{"compound": "monoclinic Au1 Ti5", "space_group": "#12", "method": "PET-MAD-S 1.6 (machine-learned potential)", "remark": "doubtful: it relaxed to a cell whose proportions differ from the given one's by over 8%", "bulk modulus B_0 [GPa]": 114}
{"compound": "hexagonal Cu1 Na6 S4", "space_group": "#186", "method": "PET-OMat-S (machine-learned potential)", "bulk modulus B_0 [GPa]": 32}
{"compound": "cubic Al2 Co1 Rh1", "space_group": "#225", "method": "r²SCAN", "bulk modulus B_0 [GPa]": 205}
{"compound": "monoclinic Cu2 Ge1 Hg1 S3 Se1", "space_group": "#8", "method": "GGA-PBEsol", "bulk modulus B_0 [GPa]": 76}
{"compound": "tetragonal Co1 Fe1 Hf2", "space_group": "#123", "method": "MACE-MPA-0 (machine-learned potential)", "bulk modulus B_0 [GPa]": 142}
{"compound": "hexagonal Si2 Zn4 Zr3", "space_group": "#189", "method": "PET-OMAD-S (machine-learned potential)", "bulk modulus B_0 [GPa]": 120}
{"compound": "rhombohedral Cu3 Fe5", "space_group": "#166", "method": "EAM (force field)", "bulk modulus B_0 [GPa]": 126}
{"compound": "rhombohedral As1 B2 K1 O6", "space_group": "#148", "system": "at the lattice parameters of KB₂SbO₆", "method": "GGA-PBEsol", "bulk modulus B_0 [GPa]": 45}
{"compound": "rhombohedral ordered NaMg₀.₅Cd₀.₅F₃", "space_group": "#146", "method": "SevenNet-0 (machine-learned potential)", "bulk modulus B_0 [GPa]": 54}
{"compound": "rhombohedral B1 In3 P4", "space_group": "#160", "method": "PET-MAD-S 1.6 (machine-learned potential)", "bulk modulus B_0 [GPa]": 77}
{"compound": "FeVO4", "space_group": "Cmmm", "method": "PET-OMat-S (machine-learned potential)", "bulk modulus B_0 [GPa]": 172, "experiment": "FeVO4 (P2/c): bulk modulus 174 GPa (high-pressure powder XRD)"}
{"compound": "Cu9Hg2Ge", "space_group": "P4/mmm", "system": "on the lattice of Cu9Zn2Ge", "method": "GGA-PBEsol", "bulk modulus B_0 [GPa]": 228}
{"compound": "monoclinic C4 Cr1 Hf1 Ta2", "space_group": "#12", "method": "MACE-MPA-0 (machine-learned potential)", "bulk modulus B_0 [GPa]": 291}
{"compound": "Hg2Mg5S7", "space_group": "I-4m2", "method": "GGA-PBEsol", "bulk modulus B_0 [GPa]": 58}
{"compound": "orthorhombic ordered Mg₀.₂₅Zn₀.₇₅S₀.₅Se₀.₅", "space_group": "#25", "method": "r²SCAN", "bulk modulus B_0 [GPa]": 67}
{"compound": "tetragonal Co1 Cu1 Ru2", "space_group": "#123", "method": "r²SCAN", "bulk modulus B_0 [GPa]": 202}